First-principles data

Task: estimate the GGA-PBE result for Ir3Te5Se (space group Cm, #8) (+1.6% (010) biaxial strain).
Answer: a-axis lattice constant 20.23 Å, unit-cell parameter b 3.980 Å, c 5.447 Å, ρ 9.801 g/cm^3, ⟨dNN⟩ 2.635 Å and minimum first-shell distance around Ir 2.566 Å

Q: What does r²SCAN give for beta-Mn2V2O7 (space group C2/m, #12) (under uniaxial strain of +1.5% in the [100] direction)?
A: The a-axis lattice constant is 6.486 Å, the unit-cell parameter b is 8.682 Å, the c is 4.992 Å, the ρ is 3.916 g/cm^3, the ⟨dNN⟩ is 1.792 Å and the minimum first-shell distance around Mn is 2.063 Å.
Experiment gives Mn2V2O7 (beta, monoclinic, C2/m) a = 6.713, b = 8.725, c = 4.969 Å (diffraction, on the paper's own axes). Experiment gives unstrained Mn2V2O7 (thortveitite type, C2/m) a density of 3.8 g/cm³ (X-ray).

Task: estimate the GGA-PBEsol result for CaCuO2 (space group P4/mmm).
Answer: a-axis lattice constant 3.821 Å, c 3.142 Å, ρ 4.909 g/cm^3 and ⟨dNN⟩ 2.051 Å
In the lab, it shows a = 3.85, c = 3.16 Å (tetragonal).

Task: estimate the GGA-PBEsol result for quartz-type BPO4 (space group P3_121, #152).
Answer: a-axis lattice constant 4.493 Å, c 9.972 Å, ρ 3.022 g/cm^3, ⟨dNN⟩ 1.476 Å, minimum first-shell distance around B 1.463 Å and d_max from B to its first coordination shell 1.468 Å
In experiments on BPO4 (P3121), a = 4.47, c = 9.93 Å (low-quartz, prepared under high pressure) and the density is 3.05 g/cm³ (high-pressure trigonal, quartz form, experimental density).

Task: estimate the r²SCAN result for PtCu6 (space group R-3m, #166) (-3% (0001) biaxial strain).
Answer: a-axis lattice constant 2.538 Å, c 44.55 Å, ρ 11.55 g/cm^3, ⟨dNN⟩ 2.527 Å, minimum first-shell distance around Pt 2.538 Å and d_max from Pt to its first coordination shell 2.700 Å

Q: What does GGA-PBE give for RhAuPb4 (space group I422, #97) (+1% (001) biaxial strain)?
A: The a-axis lattice constant is 7.185 Å, the c is 5.807 Å, the ρ is 12.51 g/cm^3, the ⟨dNN⟩ is 3.011 Å, the minimum first-shell distance around Pb is 3.064 Å and the d_max from Pb to its first coordination shell is 3.817 Å.

Task: estimate the GGA-PBEsol result for CuGaO2 (space group R3m, #160) (under uniaxial strain of +0.5% in the [1-100] direction).
Answer: a-axis lattice constant 3.256 Å, c 15.60 Å, ρ 5.775 g/cm^3, ⟨dNN⟩ 1.898 Å, minimum first-shell distance around Cu 1.947 Å and d_max from Cu to its first coordination shell 1.957 Å
As measured, unstrained CuGaO2 (R-3m) has a density of 6.034 g/cm³ (X-ray).

Q: What does GGA-PBEsol give for Fe5Co3 (space group Im-3m, #229)?
A: The a-axis lattice constant is 5.604 Å, the ρ is 8.606 g/cm^3, the ⟨dNN⟩ is 2.427 Å, the minimum first-shell distance around Fe is 2.427 Å and the d_max from Fe to its first coordination shell is 2.427 Å.

Q: What does PBE+U give for Cs4VO4 (space group C2/c, #15)?
A: The a-axis lattice constant is 7.362 Å, the unit-cell parameter b is 13.35 Å, the c is 9.919 Å and the β (conventional cell) is 107.1 deg.

Q: What does GGA-PBEsol give for ZrRuGe2Si2 (space group C2, #5) (under uniaxial strain of -1% in the [010] direction)?
A: The a-axis lattice constant is 4.830 Å, the unit-cell parameter b is 8.285 Å, the c is 5.100 Å, the ρ is 7.254 g/cm^3, the ⟨dNN⟩ is 2.638 Å and the minimum first-shell distance around Zr is 2.643 Å.

Q: What does GGA-PBE give for InGaAl2N4 (space group P3m1, #156)?
A: The a-axis lattice constant is 3.250 Å, the c is 10.67 Å, the ρ is 5.010 g/cm^3, the ⟨dNN⟩ is 1.943 Å, the minimum first-shell distance around Al is 1.880 Å and the d_max from Al to its first coordination shell is 1.960 Å.

Q: What does GGA-PBE give for X1-Lu2SiO5 (-1.5% (001) biaxial strain)?
A: The a-axis lattice constant is 8.988 Å, the unit-cell parameter b is 6.498 Å, the c is 6.767 Å, the ρ is 7.788 g/cm^3, the ⟨dNN⟩ is 1.838 Å and the minimum first-shell distance around Si is 1.624 Å.
Experiment gives Lu2SiO5 (P21/c) a = 8.987, b = 6.706, c = 6.595 Å (X-ray diffraction, on the paper's own axes). Experiment gives unstrained Lu2SiO5 (C2/c) a density of 7.4 g/cm³ (298 K, Ce-activated).

Task: estimate the GGA-PBE result for LuCoNi4Pb (space group Pnma, #62).
Answer: a-axis lattice constant 8.025 Å, unit-cell parameter b 4.872 Å and c 10.38 Å

Q: What does GGA-PBEsol give for β-V2H (space group C2/m, #12) (+1% (001) biaxial strain)?
A: The a-axis lattice constant is 4.424 Å, the unit-cell parameter b is 2.948 Å, the c is 4.359 Å, the ρ is 6.060 g/cm^3, the ⟨dNN⟩ is 1.775 Å and the minimum first-shell distance around V is 1.775 Å.
Measurements on V2H (C2/m) find a = 4.457, b = 3.002, c = 4.476 Å (powder, 300 K, on the paper's own axes).

Q: What does GGA-PBEsol give for EuNb2O6 (space group P4/mmm, #123) (under uniaxial strain of -2% in the [001] direction)?
A: The a-axis lattice constant is 3.938 Å, the c is 7.766 Å, the ρ is 5.980 g/cm^3, the ⟨dNN⟩ is 2.025 Å, the minimum first-shell distance around Nb is 1.887 Å and the d_max from Nb to its first coordination shell is 1.996 Å.

Q: What does GGA-PBE give for AlTaO4 (space group C2/m, #12) (under uniaxial strain of -0.5% in the [010] direction)?
A: The a-axis lattice constant is 12.29 Å, the unit-cell parameter b is 3.793 Å, the c is 6.521 Å, the ρ is 6.239 g/cm^3, the ⟨dNN⟩ is 1.878 Å and the minimum first-shell distance around Ta is 1.822 Å.
Measurements on AlTaO4 (C2/m) find a = 12.135, b = 3.776, c = 6.449 Å (database entry for the structure in Z. Anorg. Allg. Chem. 596, on the paper's own axes). Measurements on unstrained AlTaO4 (alumotantite, Pbcn) find a density of 7.47 g/cm³.

Task: estimate the GGA-PBEsol result for TiTaRu2 (space group Fm-3m, #225).
Answer: a-axis lattice constant 6.189 Å, ρ 12.07 g/cm^3 and ⟨dNN⟩ 2.680 Å

Q: What does GGA-PBEsol give for Zn2STe (space group P3m1, #156) (-1.5% (11-20) biaxial strain)?
A: The a-axis lattice constant is 4.006 Å, the c is 6.546 Å, the ρ is 5.227 g/cm^3, the ⟨dNN⟩ is 2.383 Å, the minimum first-shell distance around Zn is 2.297 Å and the d_max from Zn to its first coordination shell is 2.605 Å.

Q: What does GGA-PBEsol give for a 2D slab of WAsBr?
A: The a-axis lattice constant is 3.097 Å, the unit-cell parameter b is 6.017 Å, the ⟨dNN⟩ is 2.583 Å, the thickness t measured between outermost atomic centres is 3.940 Å, the minimum first-shell distance around W is 2.561 Å and the d_max from W to its first coordination shell is 3.097 Å.

Task: estimate the GGA-PBE result for Zr2CrSi6 (space group C222) (-3.6% biaxial strain in the (100) plane).
Answer: a-axis lattice constant 4.889 Å, unit-cell parameter b 8.228 Å, c 6.422 Å, ρ 5.180 g/cm^3, ⟨dNN⟩ 2.488 Å and minimum first-shell distance around Zr 2.576 Å

Q: What does GGA-PBE give for Ga3Al3P4As2 (space group Pmm2, #25) (under uniaxial strain of +2% in the [010] direction)?
A: The a-axis lattice constant is 3.950 Å, the unit-cell parameter b is 4.031 Å, the c is 16.57 Å, the ρ is 3.550 g/cm^3, the ⟨dNN⟩ is 2.411 Å and the minimum first-shell distance around Ga is 2.402 Å.

Task: estimate the GGA-PBE result for CoPtPdNi (space group Cmmm, #65) (under uniaxial strain of +1.5% in the [001] direction).
Answer: a-axis lattice constant 7.443 Å, unit-cell parameter b 10.67 Å, c 2.724 Å, ρ 12.88 g/cm^3, ⟨dNN⟩ 2.566 Å and minimum first-shell distance around Pd 2.573 Å

Q: What does GGA-PBE give for SrFe3Si2 (space group Imma, #74)?
A: The a-axis lattice constant is 6.942 Å, the unit-cell parameter b is 9.479 Å and the c is 5.493 Å.

Q: What does GGA-PBEsol give for In2S3 (space group R-3c, #167)?
A: The a-axis lattice constant is 6.566 Å, the c is 17.58 Å, the ρ is 4.946 g/cm^3, the ⟨dNN⟩ is 2.554 Å, the minimum first-shell distance around S is 2.554 Å and the d_max from S to its first coordination shell is 2.691 Å.
Measurements on it find a = 6.561, c = 17.57 Å (diffraction). Measurements on In2S3 (β, I41/amd) find a density of 4.613 g/cm³ (single crystal).